First-principles data

Compound & Space group & Case & measured & Method & Remark & Result \\
\hline
orthorhombic Li$_{2}$GeMn$_{3}$O$_{8}$ & Cmc2$_{1}$, #36 & - & - & r2SCAN & - & maximum spin magnetic moment on a single atom 3.690 Bohr magnetons \\
beta-silicon nitride & P6$_{3}$/m, #176 & initialized in the P63 phase & - & rSCAN & doubtful: it includes the strain energy of another functional's geometry & energy relative to the P31c phase -3.47 meV per atom \\
trigonal SnSi$_{3}$O$_{8}$ & P3, #143 & - & - & rigid-ion Morse (force field) & without LO-TO splitting & ω$_{max}$(Γ) 1082 cm^-1 \\
1T-TaSe2 & P-3m1 & -3% biaxial strain in the (0001) plane & unstrained TaSe2 (P63/mmc): band gap 0 eV (a metal, no gap) & r2SCAN+rVV10 & - & computed band gap 0.00 eV \\
rhombohedral In$_{3}$Al$_{2}$P$_{2}$As$_{3}$ & R3m, #160 & - & - & PBEsol & - & volume 24.9 Å3/atom \\
B2 ScRu & - & (001) in-plane biaxial strain of -1.5% & - & PW91 & - & average DOS within approximately ±0.2 eV of the Fermi level 0.910 states/eV per atom; average Fermi velocity 5.152 10⁵ m/s \\
triclinic InGa$_{3}$Al$_{2}$P$_{2}$As$_{4}$ & P1, #1 & - & - & PBE & - & hole conductivity effective mass (directional harmonic mean) 0.171 mₑ \\
Mo$_{2}$SSe$_{3}$ & - & nanosheet, uniaxial ε = +4% along the shortest lattice translation & - & PBE & doubtful & valence band maximum below the vacuum level 5.34 eV \\
bismuth(III) sulfide & - & nanosheet, under an in-plane biaxial strain of -1% & - & PBE0@PBE & - & valence band maximum below the vacuum level 7.12 eV \\
Cd3HgS3Se & P3m1 & - & - & PBE & doubtful: the gap is so narrow that the bands may be inverted & effective mass of electrons 0.05 mₑ \\
orthorhombic ReNi$_{2}$Zn & Pmmm, #47 & - & - & PBE & - & polycrystalline shear wave velocity 2.493 km/s; θ$_{D}$ from the mean sound velocity 357.7 K \\
rhombohedral KNbSe$_{3}$ & R3m, #160 & - & - & r2SCAN & - & volume 27.7 Å3/atom \\
NbZrV2Si4 & Pmm2 & - & - & r2SCAN & - & lattice parameter a 3.548 Å; lattice parameter b 7.199 Å; c 4.741 Å; ρ 5.461 g/cc; mean nearest-neighbour (NN) spacing 2.515 Å; minimum first-shell coordination distance d$_{min}$ of Si 2.437 Å \\
tetragonal Fe$_{6}$PtNi & P4/mmm, #123 & -1.5% strain along the [100] axis, no transverse cell relaxation & - & PBE & - & average DOS within approximately ±0.2 eV of the Fermi level 0.859 states/eV per atom; near-E$_{F}$ spin polarization -57.69 %; maximum spin magnetic moment on a single atom 2.817 Bohr magnetons \\
GeBi2Te4 & - & sheet & - & WC & - & computed E$_{g}$^dir 1.209 eV \\
rhombohedral Sn$_{4}$S$_{5}$Se$_{3}$ & R3m, #160 & (0001) in-plane biaxial strain of +1.6% & - & LDA & - & relative change in the (0001) interplanar spacing -0.746 % \\